Simulation summary

Fe2InGa3Se8 in No. 5, nonmagnetic calculation; r²SCAN; electronic DOS in a window of about ±0.4 eV centered on the Fermi energy: 0.799 states/eV per atom
ZrIrSi in No. 62, lattice fixed to that of NbIrSi; rev-vdW-DF2; electronic DOS in a window of about ±0.4 eV centered on the Fermi energy: 0.512 states/eV per atom
Nb2MoSe4Te2 in No. 156; HSE06; electronic DOS in a window of about ±0.2 eV centered on the Fermi energy: 0.176 states/eV per atom; spin polarization P close to the Fermi level: -44.67 %; highest spin magnetic moment among all atomic sites: 0.703 μ_B
FeCoIn in No. 194; PBEsol+SOC; electronic DOS in a window of about ±0.2 eV centered on the Fermi energy: 0.886 states/eV per atom; highest spin magnetic moment among all atomic sites: 2.622 μ_B; maximum on-site orbital magnetic moment (absolute value): 0.079 μ_B
Hg2Ge2PAs3 in No. 5, +1% (001) biaxial strain, out-of-plane dimension fixed; PBEsol; elastic strain energy: 2.084 meV/atom; average in-plane stress (tensile positive): 1.444 GPa
PtSnSe3 in No. 12, lattice fixed to that of PdSnSe3; rev-vdW-DF2; computed lowest direct bandgap: 0.622 eV
CoAg in P21/m; optB88-vdW (remark: doubtful: it includes the strain energy of another functional's geometry); E_form: 0.38 eV/atom
δ-GaSe in No. 186; r2SCAN+D3(BJ); average electron effective mass: 0.14 m_e [observed: GaSe (hexagonal, P63/mmc): electron mass 1.6 m_e (along c)]
Sc5AlGaN7 in No. 160, -0.5% (0001) biaxial strain; MACE-MPA-0 (machine-learned potential); elastic strain energy: 0.853 meV/atom; average in-plane stress (tensile positive): -2.568 GPa
Mg4Au3Ge in No. 166; PET-MAD-S 1.6 (machine-learned potential); bulk modulus B: 73 GPa
Ti6ZnSn in No. 123; MACE-MPA-0 (machine-learned potential); average volume per atom: 17.1 Å³ per atom
Mg2AgGaSeS3 in No. 8; MN12-SX; computed lowest direct bandgap: 3.115 eV
BaSeCl in C2/m; PBEsol; E_form: -1.96 eV/atom
fcc Rh, -2% (110) biaxial strain; MEAM (force field); average volume per atom: 13.4 Å³ per atom [observed: unstrained Rh (Fm-3m): volume 13.75 Å³/atom (diffraction)]
La5AgS8 in No. 82, +0.8% (100) biaxial strain; MACE-MPA-0 (machine-learned potential); average volume per atom: 23.9 Å³ per atom
LaIr2Sn2 in I4/mmm; HSE06; C33: 201.7 GPa; C44: 67.15 GPa; ν_H: 0.283; longitudinal wave velocity of the polycrystalline aggregate: 4.282 km/s; v_t (polycrystal): 2.356 km/s; θ_D from elastic constants: 279.7 K